Calculated properties

PBE0@PBE gives a sheet of LiO4I in I41/a (5 layers) a theoretical minimum direct band gap of 4.487 eV.

PET-OMat-S (machine-learned potential) predicts that ordered In0.8Ga0.2P0.4As0.6 in Imm2, No. 44 has a volume of 27 Å³ per atom.

LDA predicts that a neutral O monovacancy (next to 4 Y) in Y2Ru2O7 pyrochlore (44-atom supercell) has a DOS near EF (about ±0.4 eV) of 0.702 states/eV per atom and a DOS spin polarization near EF of -2.46 %.

MACE-MPA-0 (machine-learned potential) predicts that a neutral Si vacancy in Sn3SiC4 in P-43m (32-atom cell, from the pure elements) has an E_form of 5.6 eV.

In experiments on Si3N4 (phase not stated), the mean surface energy is 1.8 J/m² (powder, clean, not oxidised). PBE+D3(BJ) gives the (0001) surface of β-Si3N4 (t_film = 7.3 Å) (remark: doubtful: it includes the strain energy of another functional's geometry) a surface energy σ of 3.1 J m-2.

LDA gives Ca substituting for Sc in YScGaN3 in P3m1 (1 in 4) a theoretical largest spacing between adjacent energy levels near the Fermi level of 0.794 eV and a theoretical electronic gap between occupied and empty levels of 0.000 eV.

PBEsol predicts that a Si-on-As substitution in K3As in P63/mmc, No. 194 (substitution level 1/6) (remark: doubtful: the moment doesn't fit the electron count, so bands are partly filled on this k-mesh) has a total spin magnetic moment of the cell of 1.25 Bohr magnetons and a max. atomic spin moment ms of 0.226 Bohr magnetons.

PBEsol gives a neutral In-on-Sb antisite (site 3 of 4) in Al2InGa3Sb6 in Cm, No. 8 (pure-element reservoirs, 36-atom supercell) an E_form of 1.6 eV.

LDA predicts that a two-dimensional (2D) nanosheet of tetradymite (Bi2Te2S) (2-layer stack) has an ionization potential (IP) of 5.3 eV.

PBE gives a sheet of ZrSn2S6 an ionization potential (IP) of 6.7 eV.

PET-OMat-S (machine-learned potential) predicts that a neutral Si monovacancy in Zr3Si3N8 in R3, No. 146 (pure-element reservoirs, 28-atom supercell) has an E_form of 6.3 eV.

PBE gives a sheet of PbSe an ionization potential (IP) of 4.5 eV.

PBEsol gives a Cu-on-Na substitution in Cs2NaAlCl6 in Fm-3m, No. 225 (substitution level 1/4) a theoretical largest spacing between adjacent energy levels near the Fermi level of 3.256 eV and a theoretical electronic gap between occupied and empty levels of 3.256 eV.

PBEsol predicts that the (010) surface of FeNiB2 in Pmn21 (15.3 Å film) has a mean nearest-neighbour distance of 1.949 Å, a film thickness t from the outermost nuclear positions of 14.22 Å and a minimum nearest-neighbour distance of 1.807 Å.

As measured, bulk BiSb3Te6 (alloy, R-3m) has a band gap of 0.17 eV (FTIR absorption edge). HSE06+D3(BJ) gives a two-dimensional (2D) nanosheet of BiSb3Te6 in Pm, No. 6 (2-layer stack) a theoretical bandgap energy of 0.7 eV.

As measured, NbC (Fm-3m) has a formation enthalpy of -134.9 kJ/mol (298 K). PBE gives rock-salt NbC in Fm-3m, No. 225 (remark: doubtful: it includes the strain energy of another functional's geometry) a formation energy of -0.6 eV atom⁻¹.